Calculated properties

LaRh2NiB (P4/mmm, no. 123) by HSE12 => theoretical band-gap energy 0.00 eV
LaAuO2 (R-3m, no. 166), under 12 GPa pressure by HISS => theoretical band-gap energy 3.94 eV
MgAgAsO4 (Cmcm) by N12 => theoretical band-gap energy 1.50 eV
LaCuAs (P63/mmc) by HISS => theoretical band-gap energy 0.00 eV
PbSnO3 (R-3), at 6 GPa by HSEsol => theoretical band-gap energy 3.54 eV [experiment: PbSnO3 (Fd-3m) at ambient pressure: band gap 2.8 eV (powder, UV-vis diffuse reflectance)]
FeAu2Rh (I-4m2, no. 119), under 4 GPa pressure by hybrid DFT (HSE06) => theoretical band-gap energy 0.00 eV
NiFe (C2/m) by hybrid DFT (HSE06) (remark: doubtful: it relaxed to a cell whose proportions differ from the given one's by over 8%) => theoretical band-gap energy 0.00 eV
Pb4CdS5 (R-3m, no. 166) by GW (G₀W₀@PBE) => theoretical band-gap energy 0.76 eV
ordered Si0.5Ge0.5SSe (P1, no. 1) by PBE0 => theoretical band-gap energy 3.67 eV
Ba2AuBi (Fm-3m, no. 225), with the lattice vectors of Ba2AuSb by hybrid DFT (HSE06) => theoretical band-gap energy 0.76 eV
RhAuSn2 (P-3m1), on the lattice of NiAuSn2 by hybrid DFT (HSE06) => theoretical band-gap energy 0.00 eV
Rh5Au (P4/mmm, no. 123) by DFT-LDA => theoretical band-gap energy 0.00 eV